DFT results

Crystal & Space group & Functional & Largest atomic moment [μB] & Magnetisation [T] & Lead of parallel spins over the best other order [meV per magnetic atom] & expt. \\
\hline
Mn2 Mo3 O8 & P63mc & r²SCAN+U & 4.17 & 0.00 & -12 & ordered moment 4.2 μB (for Mn, 2 K, neutron powder diffraction) \\